DFT results

- Zn4CdMgTe6 (Cm, No. 8): HSE mean atomic volume 30.8 Å^3/atom
- PbGeTe6 (P4/mmm), +1.6% biaxial strain in the (110) plane: r²SCAN mean atomic volume 32.1 Å^3/atom
- AlRh2Mn (P4/mmm, No. 123): GGA-PBEsol mean atomic volume 13.2 Å^3/atom
- C6N12O16 (P2_1/c, No. 14): r2SCAN+D3(BJ) mean atomic volume 11.7 Å^3/atom [measured: volume 12.14 Å³/atom (298 K, diffraction)]
- GaAl3N3P (Pm, No. 6): GGA-PBEsol mean atomic volume 12.7 Å^3/atom
- Ga3Se2S (P3m1): HSE06+D3(BJ) mean atomic volume 22.5 Å^3/atom
- Sr2TeSe (P4/mmm, No. 123): SCAN0 mean atomic volume 30.5 Å^3/atom
- ZnMnCaF6 (P312, No. 149): HSE mean atomic volume 13.7 Å^3/atom
- VP (vanadium phosphide) (I4_1md, No. 109): GAM mean atomic volume 11.9 Å^3/atom [measured: VP (P63/mmc): volume 13.62 Å³/atom (diffraction)]
- MgY2Ni4Si3 (P-4m2), +1.5% biaxial strain in the (110) plane: GGA-PBEsol mean atomic volume 15.4 Å^3/atom
- Zr4HfTaMo2C8 (C2/m), +2% biaxial strain in the (001) plane: PET-OMat-S (machine-learned potential) mean atomic volume 12.3 Å^3/atom
- Zn3BeSSe3 (Cm, No. 8): PET-OMat-S (machine-learned potential) mean atomic volume 21.1 Å^3/atom
- Ti4GeC2P (P-6m2, No. 187), uniaxially strained by +1% along [11-20]: r²SCAN mean atomic volume 13.1 Å^3/atom
- Sn2Ga3PdZn3 (P-62m, No. 189): PET-MAD-S 1.6 (machine-learned potential) (remark: doubtful: it relaxed to a cell whose proportions differ from the given one's by over 8%) mean atomic volume 19.0 Å^3/atom
- Cu2W3Ta (Cmmm, No. 65), uniaxially strained by -1.5% along [010]: PET-MAD-S 1.6 (machine-learned potential) mean atomic volume 14.8 Å^3/atom
- AgC6F5 (Cmcm): HSE06+D3 mean atomic volume 13.4 Å^3/atom [measured: volume 13.15 Å³/atom (173 K, diffraction)]
- Ge4SSe2Te (P2/m, No. 10), pressurized to 3 GPa: SevenNet-l3i5 (machine-learned potential) mean atomic volume 22.1 Å^3/atom
- Nb3Si2 (P4/mbm, No. 127), (100) plane strained biaxially by +0.8%: MACE-MPA-0 (machine-learned potential) mean atomic volume 15.8 Å^3/atom
- Pt3Pd2Co2 (Imm2, No. 44): GGA-PBEsol mean atomic volume 13.8 Å^3/atom
- Ga3Ta5 (I4/mcm, No. 140), (110) plane strained biaxially by +1.6%: r²SCAN mean atomic volume 17.0 Å^3/atom
- AlGa3PAs3 (Pmm2, No. 25): HSE mean atomic volume 22.2 Å^3/atom
- AlNiMoTa (F-43m, No. 216), uniaxially strained by +0.75% along [001]: SOGGA mean atomic volume 14.4 Å^3/atom
- PtCo4V2GeSi4 (I4mm, No. 107), pressurized to 10 GPa: GGA-PBEsol mean atomic volume 11.1 Å^3/atom
- Ba2HfGeO6 (P4/mmm): GGA-PBEsol mean atomic volume 13.2 Å^3/atom
- ScB3N4 (P-43m, No. 215), P-42m-type ordering: PET-OMat-S (machine-learned potential) mean atomic volume 7.9 Å^3/atom
- Sc2FeSi2 (P4/mbm, No. 127): GGA-PBEsol mean atomic volume 15.7 Å^3/atom
- In4NP2As (P-4m2, No. 115), Pmm2-ordered, unlike-pair fraction 57%: r²SCAN mean atomic volume 23.4 Å^3/atom
- Hf4N3 (C2/m, No. 12), (001) plane strained biaxially by -3%: r²SCAN mean atomic volume 12.7 Å^3/atom
- PtV2S6 (C2/m), -2% uniaxial strain along [010]: r2SCAN+D3(BJ) mean atomic volume 17.1 Å^3/atom
- TiCrMo2N4 (P-3m1, No. 164): TM mean atomic volume 9.5 Å^3/atom
- Ga7Ti (Fm-3m, No. 225), (001) plane strained biaxially by -1%: MACE-MPA-0 (machine-learned potential) mean atomic volume 16.9 Å^3/atom
- C7H6N2 (P21), at 1.5 GPa: HSE06+D3 mean atomic volume 8.7 Å^3/atom [measured: C7H6N2 (P21) at ambient pressure: volume 9.55 Å³/atom (110 K, diffraction)]